Formula; Space group; System; Theory; Remark; Highest zone-center phonon [cm-1]; experimental value
Mo4N3; I4/mmm; on the lattice of Nb4N3; DFT-r2SCAN; without LO-TO splitting; 518; -
Se2S; No. 5; +1% (010) biaxial strain, out-of-plane dimension fixed; HSE06+D3; without LO-TO splitting; 369; -
merenskyite (palladium ditelluride); -; -2.25% uniaxial deformation along [0001], cell otherwise fixed; PET-OMat-S (machine-learned potential); without LO-TO splitting; 178; -
Mg2Cd3Se5; I-4m2; -0.5% biaxial strain in the (001) plane; DFT-PBEsol; without LO-TO splitting; 313; -
Ag2WS4; I-42m; +3% uniaxial strain along [100]; DFT (LDA); without LO-TO splitting; 450; -
ordered In0.5Ga0.5S0.5Se0.5; No. 8; -; rev-vdW-DF2; without LO-TO splitting; 282; -
Ga2AgZr; No. 123; biaxial ε∥ = -1.5%, (001) plane; DFT-HSE06; without LO-TO splitting; 225; -
YHBrI; No. 186; at 2 GPa; HSE06+D3; without LO-TO splitting; 1081; -
WSi5C6; No. 156; -; HISS; without LO-TO splitting; 958; -
InAgAu4; No. 12; under uniaxial strain of +0.8% in the [001] direction; PET-OMAD-S (machine-learned potential); without LO-TO splitting; 154; -
TlAgSe2; No. 166; biaxial ε∥ = -1.2%, (11-20) plane; DFT-r2SCAN; without LO-TO splitting; 129; -
Mo2V; No. 139; -; PET-OMat-S (machine-learned potential); without LO-TO splitting; 290; -
MoCaAsO6; No. 149; at the lattice parameters of BaMoAsO6; DFT-HSE06; without LO-TO splitting; 719; -
Zr2O; No. 164; -; HSE12s; without LO-TO splitting; 423; -
TeSe3O8; No. 40; -; HSE06+D3(BJ); without LO-TO splitting; 941; -
ordered SnS0.25Se0.5Te0.25; No. 10; -; DFT-PBEsol; without LO-TO splitting; 159; -
Ga7As6N; No. 119; -; DFT-PBEsol; without LO-TO splitting; 401; -
BaCF; No. 12; biaxial ε∥ = +2.4%, (001) plane; r2SCAN+D3(BJ)-ATM; without LO-TO splitting; 1908; -
CuRhZrSc; No. 216; biaxial ε∥ = +2.25%, (001) plane; DFT-HSE06; without LO-TO splitting; 247; -
tetragonal LaVO4; I41/amd; at 3 GPa; DFT-r2SCAN; without LO-TO splitting; 901; LaVO4 (P21/c) at ambient pressure: highest zone-centre phonon = 882 cm⁻¹ (single crystal, polarized Raman)
AgTiF6; No. 2; biaxial ε∥ = +1%, (001) plane; HISS; without LO-TO splitting; 685; -
AsSeBr; No. 160; -; rev-vdW-DF2; without LO-TO splitting; 257; -
AgAuCl4 (silver tetrachloroaurate); No. 15; biaxial ε∥ = -1%, (001) plane; r2SCAN+D3(BJ); without LO-TO splitting; 351; -
LaFeGe3; I4mm; -; PET-OMAD-S (machine-learned potential); without LO-TO splitting; 306; -